Computed values

## Ca$_{7}$Pd$_{2}$Au$_{2}$(010) surface [Imm2], d$_{slab}$ = 22.9 Å
GAM results
density of states within about 0.2 eV of the Fermi energy: 0.610 states/eV per atom

## CdSnCl$_{6}$ [R$\bar{3}$]
BEEF-vdW results
remark: doubtful: it includes the strain energy of another functional's geometry
formation energy per atom: -1.05 eV per atom

## Pt$_{3}$Ru$_{3}$MoTa [P-6m2, #187], nickel replacing ruthenium, 1 in 9
HSE results
density of states within about 0.4 eV of the Fermi energy: 0.467 states/eV per atom

## RuRh2Pt [P4mm], (110) surface, 7.6 Å film
LDA results
WF: 5.34 eV

## YbAl2 [Fd-3m], Si substituting for Al, 1 in 16
MACE-MPA-0 (machine-learned potential) results
substitution energy: -0.14 eV

## Ir$_{2}$Co$_{2}$NiAl$_{5}$(110) surface [P2/m], d$_{slab}$ = 10.6 Å
GGA-PBEsol results
WF: 4.48 eV

## CdSeO$_{4}$(100) surface [Pmn2$_{1}$], d$_{slab}$ = 13.1 Å
GGA-PBEsol results
surface energy σ: 0.36 J m⁻²

## AuSn$_{2}$Sb [R$\bar{3}$m]
PET-OMat-S (machine-learned potential) results
formation energy per atom: -0.10 eV per atom

## ReNb$_2$TaS$_8$ [No. 44]
r²SCAN results
density of states within about 0.4 eV of the Fermi energy: 0.378 states/eV per atom

## Pt2PdCu3 [P4/mmm]
r²SCAN results
a-axis length: 2.752 Å
lattice constant c: 10.62 Å
calculated density: 14.19 g/cm^3
average nearest-neighbour interatomic distance: 2.628 Å
shortest interatomic contact: 2.624 Å

## Ag$_{5}$Se$_{4}$ [I4/m]
HSE results
remark: doubtful: it includes the strain energy of another functional's geometry
formation energy per atom: 0.00 eV per atom

## TaPtAl(110) surface [F$\bar{4}$3m], d$_{slab}$ = 6.4 Å
rMS-RPBEl results
WF: 4.23 eV

## Ta$_{3}$NbSn$_{8}$ [P422]
PET-OMat-S (machine-learned potential) results
formation energy per atom: -0.03 eV per atom

## Ba$_{3}$PdSn$_{3}$ [P$\bar{1}$], neutral Pd vacancy defect (Vac$_{\mathrm{Pd}}$), pure-element reservoirs, 28-atom supercell
r²SCAN results
remark: doubtful: this method may have relaxed the cell to another structure than the given one
formation enthalpy: 1.30 eV

## BaPtGa$_{3}$(100) surface [I4mm], d$_{slab}$ = 13.4 Å
r2SCAN-L results
calculated band gap: 0.00 eV

## hexagonal LaH$_{3}$O$_{3}$(0001) surface, d$_{slab}$ = 7.6 Å
HSE results
electron affinity χ: 1.01 eV

## Ag2CO3 [P21/m], Ir substituting for Ag, 6.25% Ir
r2SCAN+rVV10 results
calculated largest gap near E$_{F}$: 0.554 eV
calculated HOMO-LUMO energy gap ΔE$_{HL}$: 0.554 eV
lab value: Ag2CO3 (P21/m): optical gap 2.36 eV (from a Tauc plot for an indirect gap, at an unstated temperature, by diffuse reflectance, on a powder)

## HgI$_{2}$, nanosheet
r²SCAN results
ionization potential (IP): 6.72 eV

## WAg [Cmme], (100) surface, 7.9 Å film
r²SCAN results
average nearest-neighbour interatomic distance: 2.652 Å
vertical distance between the film's topmost and bottommost nuclei: 6.563 Å
shortest interatomic contact: 2.486 Å

## Sr$_{3}$B$_{2}$O$_{6}$ [R$\bar{3}$c], Ge-on-B substitution (Ge$_{\mathrm{B}}$), substituted fraction x = 1/8
r2SCAN+D3(BJ)-ATM results
total spin magnetic moment of the cell: 1 μB
largest atomic spin magnetic moment: 0.119 μB

## LaPdCd [P31m], neutral Cd-on-La antisite, 27-atom cell, from the pure elements
r2SCAN+SOC results
remark: doubtful: it includes the strain energy of another functional's geometry
formation enthalpy: 1.61 eV

## PbCd3S3Se [Cm], neutral Pb vacancy (next to 2 S and 2 Se), 32-atom cell, from the pure elements
GGA-PBEsol results
formation enthalpy: 1.72 eV

## CsAlBiH [P3m1]
GGA-PBEsol results
elastic modulus C$_{44}$: 13.92 GPa
ν$_{VRH}$: 0.251
speed of sound (longitudinal, polycrystalline): 2.874 km s⁻¹
shear sound speed (polycrystalline): 1.657 km s⁻¹
elastic-constant Debye temperature T$_{D}$: 177.6 K

## Zr$_{4}$AuSnC$_{2}$ [P$\bar{6}$m2], neutral H interstitial defect (H$_{\mathrm{i}}$), pure-element reservoirs, 32-atom supercell
r²SCAN results
formation enthalpy: 0.29 eV

## AgCd2GaS4 [Pmn21], Pb substituting for Ga, 1 in 4
PBEsol+D3(BJ) results
total spin magnetic moment of the cell: 0.925 μB
largest atomic spin magnetic moment: 0.170 μB

## KLaTi$_{2}$O$_{6}$ [Imm2]
r²SCAN results
a-axis length: 5.522 Å
b lattice parameter: 7.785 Å
lattice constant c: 5.534 Å

## BaMgPt$_{2}$Al [I$\bar{4}$m2]
r²SCAN results
density of states within about 0.2 eV of the Fermi energy: 0.430 states/eV per atom

## La$_{4}$PtSeS$_{2}$ [P2/m], I-on-Se substitution (I$_{\mathrm{Se}}$), substituted fraction x = 1/4
optB88-vdW results
remark: doubtful: it includes the strain energy of another functional's geometry
substitution energy: 1.63 eV

## TaReSi(10$\bar{1}$0) surface [P$\bar{6}$2m], d$_{slab}$ = 11.8 Å
GGA-PBEsol results
surface energy σ: 2.78 J m⁻²

## Y$_{2}$PdGe$_{2}$(100) surface [P4/mbm], d$_{slab}$ = 13.5 Å
BLYP results
remark: doubtful: it includes the strain energy of another functional's geometry
surface energy σ: 0.72 J m⁻²

## TiNb$_{2}$Mo$_{4}$Al(10$\bar{1}$0) surface [R$\bar{3}$m], d$_{slab}$ = 5.2 Å
GGA-PBEsol results
WF: 4.00 eV

## BaRh$_{2}$GaAs(100) surface [I4mm], d$_{slab}$ = 6.3 Å
LDA results
density of states within about 0.2 eV of the Fermi energy: 0.677 states/eV per atom